Calculated properties

Ti2CS (P63/mmc) by LDA -> mean atomic volume 11.9 Å^3/atom [lab value: volume = 12.49 Å³/atom (diffraction)]
hcp rhenium by PBEsol -> mean atomic volume 14.6 Å^3/atom [lab value: volume = 14.71 Å³/atom (diffraction)]
CaZn₂O₃ (I4/mmm, no. 139) by SevenNet-0 (machine-learned potential) -> ΔE_f -1.84 eV per atom
rhombohedral elemental antimony by vdW-DF-cx -> mean atomic volume 31.1 Å^3/atom [lab value: volume = 30.20 Å³/atom (diffraction)]
sodium nitrite (Imm2, no. 44), biaxially strained by +0.5% in the (010) plane by MACE-MPA-0 (machine-learned potential) -> mean atomic volume 14.1 Å^3/atom [lab value: unstrained NaNO2 (Imm2): volume = 13.83 Å³/atom (diffraction)]
cristobalite-like boron orthophosphate by LDA -> mean atomic volume 10.3 Å^3/atom [lab value: volume = 10.38 Å³/atom (diffraction)]
YAg2In (Fm-3m) by LDA -> mean atomic volume 19.6 Å^3/atom [lab value: volume = 20.66 Å³/atom (diffraction)]
MoVC (P3m1, no. 156) by PBEsol -> bulk modulus B 261 GPa